Calculated properties

[HSE06] TiV2CrN4 (space group Cmmm) (remark: doubtful): calculated band gap = 0.00 eV
[optB86b-vdW] CrMo3C2N2 (space group P-6m2): formation energy = -0.38 eV/atom
[MACE-MPA-0 (machine-learned potential)] La2Ni2O5 (space group Pbam): shear modulus (Hill average) = 58.46 GPa, Young's modulus (Hill average) = 151.6 GPa, Poisson's ratio (Hill average) = 0.296, longitudinal speed of sound in a polycrystal = 5.477 km/s, transverse speed of sound in a polycrystal = 2.947 km/s, elastic Debye temperature = 416.3 K
[r2SCAN] WC2 (space group R-3m), on the lattice of WB2: density of states within about 0.2 eV of the Fermi level = 0.324 states/eV per atom, mean Fermi velocity = 7.743 10⁵ m/s
[WC] anti-ThCr2Si2-type Gd2BiO2: magnetic moment = 2.79 μB/atom
[HSE06] Cu2GeS3 (space group Imm2), +4.5% biaxial strain parallel to (100) (remark: doubtful): calculated smallest direct gap = 0.762 eV [expt.: unstrained Cu2GeS3 (Cc): band gap = 1.65 eV (powder, 295 K, quantum-efficiency edge)]
[PBEsol] Pd5AuCu8 (space group Amm2), at 5 GPa: calculated band gap = 0.00 eV
[r2SCAN+D3(BJ)] Xe (space group P6_3/mmc): hole mass (harmonic mean over directions) = 1.678 m_e, shear modulus (Hill average) = 1.84 GPa, Young's modulus (Hill average) = 4.57 GPa, elastic constant C11 = 5.66 GPa, elastic constant C12 = 2.03 GPa
[PBEsol] anti-CdCl2-type Cs2O, +1.5% biaxial strain parallel to (0001) (remark: doubtful): lattice constant c = 20.40 Å, strain normal to the (0001) plane = -1.201 % [expt.: unstrained Cs2O (R-3m): a = 4.256, c = 18.99 Å (X-ray powder diffraction)]
[PBEsol+D3(BJ)] Ca3N2 (space group P6_3/mmc): volume = 18.1 Å³/atom
[PBEsol] TiAg6Al5 (space group Cmmm), +1% biaxial strain parallel to (001): density of states within about 0.4 eV of the Fermi level = 0.442 states/eV per atom, energy relative to the unstrained cell = 0.158 meV/atom, mean in-plane stress, positive in tension = 0.099 GPa
[r2SCANh] CsNa4Cl5 (space group Immm): calculated band gap = 5.92 eV